Simulation summary

Within vdW-DF3-opt2, Ta4AlC3 MAX phase is found to have a DOS near EF (about ±0.4 eV) of 0.320 states/eV per atom.
Within hybrid DFT (HSE06), the (010) surface of Al5As2Sb3 (Cm) (6.3 Å film) is found to have a surface energy γ of 0.70 J m-2.
Within DFT (r2SCAN), a C dopant on a N site (next to 6 Sc) in ordered Sc0.4In0.4Ga0.2N (R3m) (dopant: C, 6.67%) is found to have a cell parameter a of 3.211 Å, a c-axis lattice parameter of 39.10 Å, an average of the 6 shortest interatomic distances from the doping site of 2.284 Å and a change in average atomic volume of 0.851 %.
TiSiNbGe3 (C2) was studied in DFT (PBEsol) (remark: without LO-TO splitting), where its highest Γ-point phonon frequency equals 352 cm⁻¹.
ordered KMgAs0.5Sb0.5 (P4mm) was studied in hybrid DFT (HSE06), where its modulus of rigidity (Hill average) equals 17.68 GPa, its E_VRH equals 43.30 GPa, its elastic stiffness constant C11 equals 63.39 GPa, its elastic stiffness constant C12 equals 7.90 GPa, its elastic stiffness constant C13 equals 14.48 GPa and its elastic stiffness constant C33 equals 38.76 GPa.
Ga4NP2Sb (P3m1) was studied in hybrid DFT (HSE06), where its DOS near EF (about ±0.4 eV) equals 0.074 states/eV per atom.
The neutral N vacancy (next to 2 Ga and 4 Sc) in ordered Sc0.5Ga0.5N (C2/m) (32-atom simulation cell, with respect to the elemental phases) was studied in DFT (r2SCAN), where its defect formation enthalpy ΔHf equals 3.62 eV.
Within hybrid DFT (HSE06), a (10-10) slab of Sc3Cu3SiGe2 (P-62m) (slab thickness = 16.7 Å) (remark: doubtful: it includes the strain energy of another functional's geometry) is found to have a surface energy γ of 1.77 J m-2.
1T-TiTe2 (P-3m1) was studied in r²SCAN+D3(BJ), where its DOS near EF (about ±0.4 eV) equals 0.475 states/eV per atom.
As measured, bulk HgI2 (tetragonal, P42/nmc) has a band gap of 2.13 eV (300 K, direct). Within DFT (LDA), a two-dimensional crystal of orange HgI2 (I41/amd) (2L) is found to have a calculated band-gap energy of 1.58 eV.
Within DFT (r2SCAN), a (100) slab of TaPt2Pd (Pmmn) (slab thickness = 13.6 Å) is found to have a WF of 4.98 eV.
Within vdW-DF3-opt2, the (001) surface of V3Mo (Cmcm) (6.4 Å film) is found to have a calculated band-gap energy of 0.00 eV.
Ce2U2B3C5 (Pmm2) was studied in DFT (r2SCAN), where its calculated band-gap energy equals 0.00 eV.
A neutral Ti vacancy in Ba3Ti2O6 (I4/mmm) (44-atom cell, from the pure elements) was studied in DFT (PBEsol), where its defect formation enthalpy ΔHf equals 2.09 eV.
Ni6ZnGa8 (R-3) was studied in N12 (remark: doubtful: it includes the strain energy of another functional's geometry), where its ΔEf equals -0.49 eV per atom.
Within DFT (PBEsol), a Br dopant on a Se site (site 5 of 7) in TaPt4Se7Te3 (P3m1) (1 of 21 replaced) is found to have a DOS near EF (about ±0.4 eV) of 0.405 states/eV per atom.
A (101) slab of NbRu5Al4 (P4/mmm) (slab thickness = 8.9 Å) was studied in SevenNet-l3i5 (machine-learned potential), where its surface energy γ equals 2.36 J m-2.
SnZnSSe (P3m1) was studied in hybrid DFT (HSE06), where its calculated band-gap energy equals 1.46 eV.
A (101) slab of CuInSn (P42/mmc) (slab thickness = 7.3 Å) was studied in MACE-MPA-0 (machine-learned potential), where its surface energy γ equals 0.46 J m-2.
Within HISS, a (100) slab of Ru2CoNiAl4 (I4/mmm) (slab thickness = 6.2 Å) is found to have a DOS near EF (about ±0.2 eV) of 0.278 states/eV per atom.
Within DFT (PBEsol), CsHO (Pnma) is found to have a V/N of 17.5 Å³ per atom.
A neutral Au interstitial in Cs2AuBr7 (I4/mmm) (30-atom cell, from the pure elements) was studied in DFT (PBEsol) (remark: doubtful: the cell, or its vacuum, may be too small for this result), where its defect formation enthalpy ΔHf equals 1.23 eV.
A (11-20) slab of LiBeAs (P63mc) (slab thickness = 3.8 Å) was studied in rev-vdW-DF2, where its CBM depth below vacuum equals 2.98 eV.
A (11-20) slab of NaBC (P63/mmc) (slab thickness = 5.6 Å) was studied in optB88-vdW, where its CBM depth below vacuum equals 1.73 eV.
Within PBEsol+U, ordered Mg0.5Cd0.25Zn0.25O (Cmmm) (remark: doubtful) is found to have a hole eff. mass (directional harmonic avg.) of 0.664 m_0.
Within DFT (r2SCAN), the neutral Au vacancy (next to 8 Au, 2 Hf and 4 Zr) in ordered Hf0.5Zr0.5Au (P4mm) (32-atom host supercell) is found to have a DOS near EF (about ±0.4 eV) of 0.511 states/eV per atom.
Neutral antisite Al on the Ge sublattice (site 1 of 2) in Al2Ge2O7 (P21/m) (44-atom simulation cell, with respect to the elemental phases) was studied in DFT (PBEsol), where its defect formation enthalpy ΔHf equals -1.65 eV.
Within DD-PBE0, Sc3In2AlN6 (Pmm2) is found to have a calculated widest gap in the density of states around EF of 2.197 eV and a calculated electronic gap between occupied and empty levels of 2.197 eV.
A Bi dopant on a Sb site (4-fold site) in LaCuPdSb2 (Cmme) (1 of 12 replaced) was studied in r²SCAN+SOC, where its DOS near EF (about ±0.4 eV) equals 0.387 states/eV per atom.
Sb substituting for Zr in Hf2ZrS4Se2 (P1) (1 in 4) was studied in r²SCAN+D3(BJ)-ATM, where its substitutional energy equals 4.99 eV.
In experiments on undoped MgMoO4 (C2/m), the band gap is 4.97 eV (single crystal, optical absorption edge). Within GW (G0W0 from r²SCAN), a Pb dopant on a Mo site in wolframite-type MgMoO4 (1 of 4 replaced) is found to have a calculated widest gap in the density of states around EF of 2.061 eV and a calculated electronic gap between occupied and empty levels of 1.450 eV.
Within DFT (PBEsol), an Ag dopant on a Sr site in SrSnSeTe (Pmm2) (1 of 8 replaced) is found to have a substitutional energy of 4.01 eV.